Cd2HgSe2Te (space group #156)
functional: Stillinger-Weber (force field)
G_Hill: 22.73 GPa
E_VRH: 58.91 GPa
C11: 78.63 GPa
C12: 31.67 GPa
C13: 31.31 GPa
C33: 87.27 GPa

Cu6SnMoSe4S4 (space group #44)
functional: PET-MAD-S 1.6 (machine-learned potential)
G_Hill: 22.70 GPa
E_VRH: 59.64 GPa
ν_VRH: 0.314
isotropic aggregate VP: 4.036 km/s
vt (polycrystal): 2.103 km/s
θD from elastic constants: 253.8 K

Co3IrPt8 (space group C2/m)
functional: MACE-MPA-0 (machine-learned potential)
G_Hill: 95.10 GPa
E_VRH: 254.2 GPa
maximum phonon frequency at Γ (simulation cell): 197.6 cm-1
enthalpy of mixing ΔH_mix from the Immm end members IrPt2 and CoPt2: -4.729 meV per atom
ν_VRH: 0.337
isotropic aggregate VP: 4.587 km/s

nickel zinc silicide Ni3Zn3Si (space group #166)
functional: HSE06
G_Hill: 44.30 GPa
E_VRH: 120.5 GPa
C11: 241.1 GPa
C12: 115.2 GPa
C13: 89.67 GPa
C33: 220.5 GPa

BeCd3ZnTe5 (space group R3m)
functional: PET-OMat-S (machine-learned potential)
G_Hill: 16.29 GPa
E_VRH: 42.80 GPa
C11: 58.89 GPa
C12: 26.50 GPa
C13: 24.61 GPa
C33: 77.96 GPa

HfSn3S6Se2 (space group #166)
functional: GGA-PBEsol
G_Hill: 23.85 GPa
E_VRH: 59.35 GPa
C11: 71.12 GPa
C12: 21.13 GPa
C13: 20.47 GPa

calcium magnesium oxide Ca2MgO3 (space group #164)
functional: MACE-MPA-0 (machine-learned potential)
G_Hill: 75.30 GPa
E_VRH: 185.4 GPa
C11: 209.7 GPa
C12: 73.31 GPa
C13: 55.81 GPa
C33: 244.5 GPa

titanium gallium nitride Ti7GaN2 (space group #225)
functional: SevenNet-0 (machine-learned potential)
G_Hill: 53.53 GPa
E_VRH: 140.4 GPa
C11: 202.8 GPa
C12: 84.56 GPa
C44: 50.09 GPa
ν_VRH: 0.311

B2 ruthenium aluminide
functional: PET-OMAD-S (machine-learned potential)
G_Hill: 98.93 GPa
E_VRH: 255.6 GPa
C11: 299.7 GPa
C12: 157.2 GPa
C44: 123.2 GPa
ν_VRH: 0.292
measured: shear modulus = 106 GPa (polycrystal, experimental column of Table 8), Young's modulus = 271 GPa (polycrystal, experimental column of Table 8), Poisson's ratio = 0.28 (polycrystal, experimental column of Table 8)

tantalum zirconium germanide Ta2ZrGe6 (space group #21)
functional: SevenNet-l3i5 (machine-learned potential)
G_Hill: 69.92 GPa
E_VRH: 177.0 GPa
ν_VRH: 0.266
isotropic aggregate VP: 4.783 km/s
vt (polycrystal): 2.701 km/s
θD from elastic constants: 347.1 K

CdZn3TeS3 (space group #38)
functional: Stillinger-Weber (force field)
G_Hill: 33.66 GPa
E_VRH: 88.86 GPa
maximum phonon frequency at Γ (simulation cell): 434.7 cm-1
enthalpy of mixing ΔH_mix from the Amm2 end members CdZn3S4 and CdZn3Te4: 78.41 meV per atom
ν_VRH: 0.320
isotropic aggregate VP: 5.160 km/s

calcium platinum germanide CaPtGe (space group #194)
functional: MACE-MPA-0 (machine-learned potential)
G_Hill: 29.06 GPa
E_VRH: 75.87 GPa
C11: 161.1 GPa
C12: 85.09 GPa
C13: 55.62 GPa
C33: 46.66 GPa

K2NaLiTeSe (space group #24)
functional: PET-OMat-S (machine-learned potential)
G_Hill: 10.36 GPa
E_VRH: 26.29 GPa
maximum phonon frequency at Γ (simulation cell): 274.7 cm-1
enthalpy of mixing ΔH_mix from the P-4m2 end members K2NaLiTe2 and K2NaLiSe2: 9.899 meV per atom
ν_VRH: 0.269
isotropic aggregate VP: 3.393 km/s

Zr3V2CN4 (space group P3m1)
functional: PET-OMat-S (machine-learned potential)
G_Hill: 123.2 GPa
E_VRH: 315.9 GPa
C11: 414.8 GPa
C12: 118.0 GPa
C13: 135.9 GPa
C33: 599.4 GPa

intermetallic RhPt2Pd (space group #123)
functional: PET-OMat-S (machine-learned potential)
G_Hill: 67.05 GPa
E_VRH: 182.3 GPa
C11: 321.0 GPa
C12: 149.7 GPa
C13: 183.3 GPa
C33: 271.2 GPa

AlBNP (space group #26)
functional: PET-OMAD-S (machine-learned potential)
G_Hill: 81.19 GPa
E_VRH: 208.2 GPa
ν_VRH: 0.282
isotropic aggregate VP: 9.464 km/s
vt (polycrystal): 5.211 km/s
θD from elastic constants: 766.2 K